Crystal	Symmetry	Case	experiment	Method	Remark	Result
Ti2W10Al3Cu intermetallic	Fmm2, #42	+1.5% biaxial strain in the (001) plane	-	HISS	-	calculated band gap 0.00 eV
AgBSi4N4	P-43m	-	-	PET-OMAD-S (machine-learned potential)	-	energy of formation 1.27 eV per atom
TiRuIr2Si5 (titanium ruthenium iridium silicide)	P3m1, #156	-	-	r²SCAN-L	-	density of states within about 0.2 eV of the Fermi level 0.466 states/eV per atom
Hf4Ti2SiGe3	Amm2	-	-	LDA	-	density of states within about 0.2 eV of the Fermi level 0.893 states/eV per atom
FeBi2O6 (iron bismuth oxide)	Pnnm, #58	-	-	r2SCAN	-	energy of formation -1.16 eV per atom
TaMoCo10	R-3	-	-	EAM (force field)	-	bulk modulus 176 GPa
Ni3C	P6322	+1.5% biaxial strain in the (10-10) plane	-	HSE06	-	calculated band gap 0.00 eV
Ga2HgSe2Te2	P1, #1	-	-	PBEsol+D3	-	mean electron mass 0.09 electron masses
As2Bi6SbSn3	C2/m, #12	-	-	PBEsol	-	energy of formation 0.06 eV per atom
BaCrO4 (barium chromium oxide)	I41/a, #88	at 10 GPa	-	HSE06	-	change in volume -11.03 %
Cu2SiSe3	Cc	+2.25% biaxial strain in the (010) plane, other dimensions held	-	r2SCAN	-	mean electron mass 0.11 electron masses
YUO4 (yttrium uranium oxide)	P4/mmm, #123	+2.4% biaxial strain in the (001) plane	-	PBEsol	-	strain normal to the (001) plane -1.159 %
YRu2Cd3 intermetallic	P6/mmm, #191	-	-	r2SCAN	-	density of states within about 0.2 eV of the Fermi level 0.999 states/eV per atom; shear modulus (Hill average) 33.99 GPa; Young's modulus (Hill average) 92.81 GPa; elastic constant C11 141.9 GPa; elastic constant C12 105.5 GPa; elastic constant C13 81.03 GPa
Ni3Al5	C2/m	+3% biaxial strain in the (001) plane, other dimensions held	-	r2SCAN	-	density of states within about 0.2 eV of the Fermi level 0.308 states/eV per atom; energy relative to the unstrained cell 17.99 meV/atom; mean in-plane stress, positive in tension 6.920 GPa
Sc5HfCu4 intermetallic	P4/mmm, #123	-	-	HSE06	-	calculated band gap 0.00 eV
Sc2CrCu9 intermetallic	P4/mmm, #123	on the lattice of Sc2CrNi9	-	PBEsol+SOC	-	net moment 0.35 μB per atom
Co3Ni intermetallic	I4/mmm, #139	-	-	r2SCAN	-	lattice constant a 3.507 Å; lattice constant c 13.88 Å; density 9.163 g/cm³; mean distance to the nearest neighbour 2.463 Å; shortest distance from Ni to its first shell of neighbours 2.460 Å; longest distance from Ni to its first shell of neighbours 2.480 Å
CS2	Cmce, #64	at 1 GPa	CS2 (Cmce) at ambient pressure: highest zone-centre phonon = 1530 cm⁻¹ (ATR infrared)	rVV10	without LO-TO splitting	top optical phonon 1513 cm⁻¹
Ta4Fe5Ge	P4/mmm	on the lattice of V4Fe5Ge	-	MS-B86bl	-	density of states within about 0.2 eV of the Fermi level 0.607 states/eV per atom; spin polarisation near the Fermi level 60.86 %; largest spin moment on one atom 1.178 μB
BeZnSiGeAs4	P1	-	-	r2SCAN	-	energy of formation -0.25 eV per atom
ordered FeCoPd2As1.5P0.5	Fmm2, #42	+1.2% shear strain between [010] and [001]	-	optB88-vdW	-	density of states within about 0.4 eV of the Fermi level 0.835 states/eV per atom
YGa3 intermetallic	I4/mmm, #139	-	-	HISS	-	volume 19.5 Å³ per atom
Bi2O2Te	I4/mmm, #139	+0.8% biaxial strain in the (100) plane	-	PET-OMAD-S (machine-learned potential)	-	volume 20.0 Å³ per atom
Nb2Ni3Si4 (niobium nickel silicide)	P-3m1, #164	-	-	HSE06	doubtful: it includes the strain energy of another functional's geometry	energy of formation -0.29 eV per atom
Fe6Co intermetallic	R-3m, #166	at 4.5 GPa	-	rVV10	-	net moment 2.21 μB per atom
InF3 (indium fluoride)	R-3c, #167	-1.5% biaxial strain in the (0001) plane	unstrained InF3 (R-3c): band gap = 8.2 eV	optB88-vdW	-	calculated band gap 3.82 eV
D03 Fe3Ga	Fm-3m	-	-	PBEsol	-	net moment 1.48 μB per atom
ordered In0.25Al0.75P0.75Sb0.25	Pmm2, #25	+1% uniaxial strain along [001]	-	GW (G0W0@PBE)	-	calculated band gap 1.45 eV
Sc9Al3SO2	P-3m1	-	-	HSE06	-	bulk modulus 100 GPa
Nb3Au2 intermetallic	I4/mmm, #139	+3% uniaxial strain along [001]	-	LAK	-	density of states within about 0.2 eV of the Fermi level 0.683 states/eV per atom
ordered In0.5Ga0.5Sb	R-3m, #166	-	-	SevenNet-l3i5 (machine-learned potential)	without LO-TO splitting	top optical phonon 101 cm⁻¹
CaCoO8S2	C2/m, #12	spins parallel	-	HSE06	-	calculated band gap 4.96 eV